Computed values

orthorhombic zirconium tin oxide (ZrSn$_3$O$_8$) in Immm, neutral $\mathrm{V_{O}}$ (site 1 of 3), supercell size: 24 atoms; r²SCAN; average outward displacement of the defect's nearest neighbors: -0.057 angstrom; largest displacement of a host atom: 0.165 angstrom
IrSbS in Pmn21, (010) surface, 9.8 Å film; PET-OMat-S (machine-learned potential); E$_{surf}$: 1.64 J m⁻²
tetragonal aluminum antimonide (AlSb) in I-4m2, (100) surface, d$_{slab}$ = 13.7 Å; GGA-PBE; E$_{vac}$ − E$_F$: 4.11 eV [expt.: AlSb (zincblende, F-43m): work function = 4.86 eV]
palladium tantalum niobium sulfide (PdTaNbS$_6$), isolated sheet; DFT-LDA; density of states within about 0.4 eV of the Fermi energy: 0.155 states/eV per atom
TiWO5 in Pmn21, F substituting for O (next to 1 Ti and 1 W), 10% F; r²SCAN; density of states within about 0.4 eV of the Fermi energy: 0.204 states/eV per atom
monoclinic In$_4$GaAs$_2$Sb$_3$ in Cm, neutral $\mathrm{V_{In}}$ (site 4 of 4), relative to the pure elements, supercell of 30 atoms; GGA-PBEsol (remark: doubtful); defect formation enthalpy ΔH$_f$: 1.87 eV
HfTaNb2N4 in P3m1, (11-20) surface, 7.5 Å film; r²SCAN; E$_{vac}$ − E$_F$: 4.06 eV
rhombohedral MgGeN$_2$ in R-3m, $\mathrm{C_{N}}$, 1/14 substitution; HSE (remark: doubtful); calculated electronic gap between occupied and empty levels: 0.961 eV
cubic Ge$_3$N$_4$ in I-43d, $\mathrm{C_{N}}$, C doping level: 6.25%; GGA-PBEsol; net magnetic moment of the simulation cell (spin only): 1 μB; largest single-site spin moment (m$_{max}$): 0.240 μB
HfZrN2 in P-6m2, neutral N vacancy, 36-atom cell, from the pure elements; PET-OMAD-S (machine-learned potential); defect formation enthalpy ΔH$_f$: 3.35 eV
MoSSe in P63mc, sheet, 1 layer; optB88-vdW; calculated band gap: 1.67 eV [expt.: MoSSe (P3m1): band gap = 1.96 eV (film, 1 layer, 13 K, scanning tunnelling spectroscopy)]
beta-Ag2Te in P21/c; HSE; calculated band gap: 0.00 eV [expt.: band gap = 0.06 eV (bulk)]
monoclinic zirconium gallium hydride (ZrGaH$_3$) in C2/c, $\mathrm{F_{H}}$ (next to 2 Ga, 2 H and 1 Zr), 1/18 substitution; GGA-PBE (remark: doubtful: it includes the strain energy of another functional's geometry); energy of substitution: -3.09 eV
tetragonal lanthanum iridium silicide (LaIrSi$_3$) in I4mm, neutral $\mathrm{Ir_{La}}$, supercell size: 25 atoms; rSCAN; density of states within about 0.4 eV of the Fermi energy: 0.294 states/eV per atom
rhombohedral hafnium zirconium nitride (Hf$_2$Zr$_3$N$_5$) in R-3m, $\mathrm{O_{N}}$ (site 3 of 3), O doping level: 20%; r2SCAN+rVV10; density of states within about 0.4 eV of the Fermi energy: 0.321 states/eV per atom
tetragonal MnCoFe$_5$Ni intermetallic in P4/mmm; MEAM (force field); V/N: 11.7 Å^3/atom
trigonal Sn$_3$S$_5$Se in P3m1; PBE+D3(BJ); bulk modulus B$_0$: 35 GPa
WSSe in P3m1, sheet, 2 layers; GGA-PBE; reciprocal of the direction-averaged inverse hole effective mass: 0.810 m0
hexagonal tungsten molybdenum sulfide (WMoS$_4$) in P-6m2, $\mathrm{Fe_{Mo}}$, (0001)-oriented, in-plane biaxial strain of +2%, 1 of 4 sites doped; HSE (remark: doubtful: the moment doesn't fit the electron count, so bands are partly filled on this k-mesh); calculated electronic gap between occupied and empty levels: 0.000 eV; net magnetic moment of the simulation cell (spin only): 2.494 μB; largest single-site spin moment (m$_{max}$): 3.096 μB
trigonal In$_2$CS in P3m1; GGA-PBEsol; lowest q = 0 optical phonon frequency ν$_{opt}$ (minus sign if imaginary): 65.26 cm-1
rhombohedral sodium bismuth selenide (NaBiSe$_2$) in R3m, (11-20) surface, d$_{slab}$ = 4.9 Å; GGA-PBEsol; CBM depth below vacuum: 3.96 eV
zinc-blende GaSb in F-43m, Se substituting for Sb, 1 in 16; GGA-PBEsol; unit cell dimension a: 6.112 angstrom; ⟨d$_{NN}$⟩ (dopant site, 4-fold coordination): 2.607 angstrom; volume change per atom: -0.026 %
Ba3CdF8 in Pm, K substituting for Ba (site 1 of 3), 1 in 6; GGA-PBEsol; unit cell dimension a: 6.580 angstrom; unit-cell parameter b: 3.964 angstrom; c-axis length: 7.564 angstrom; ⟨d$_{NN}$⟩ (dopant site, 9-fold coordination): 2.835 angstrom; volume change per atom: -0.300 %
VIr3 in Pm-3m, (111) surface, 6.6 Å film; GGA-PBEsol; mean nearest-neighbour (NN) spacing: 2.607 angstrom; slab thickness between the outermost nuclei: 4.247 angstrom; min. internuclear distance: 2.606 angstrom
ScAlN2 in Cm, (010) surface, 10.2 Å film; GGA-PBEsol; mean nearest-neighbour (NN) spacing: 1.910 angstrom; slab thickness between the outermost nuclei: 8.827 angstrom; min. internuclear distance: 1.827 angstrom
rhombohedral In$_3$Al$_2$P$_3$As$_2$ (11-20) in R3m, d$_{slab}$ = 8.3 Å; GGA-PBE; E$_{surf}$: 0.55 J m⁻²
trigonal Mg$_3$SiGe$_2$N$_3$P$_3$ in P31m; GGA-PBEsol; total (electronic + ionic) dielectric constant: 11.0
ScTaGaAl in Pmm2; MACE-MPA-0 (machine-learned potential); lowest q = 0 optical phonon frequency ν$_{opt}$ (minus sign if imaginary): 74.11 cm-1
alpha-NiS (10-10) in P6$_3$/mmc, d$_{slab}$ = 6.0 Å; GGA-PBE; E$_{surf}$: 0.35 J m⁻²
orthorhombic GeSi$_3$ (010) in Pmc2$_1$, film thickness: 6.7 Å, termination: H; r²SCAN; z$_{max}$ − z$_{min}$ of the non-H nuclei in the slab: 4.373 angstrom; minimum pair distance r$_{min}$ (H atoms omitted): 2.345 angstrom
SnSi3C4 in P3m1, (11-20) surface, 8.0 Å film; GGA-PBEsol; E$_{surf}$: 2.19 J m⁻²
Sn3S4Se2 in C2/m, sheet, 2 layers; PBE+D3(BJ); energy of cleavage: 0.33 J m⁻²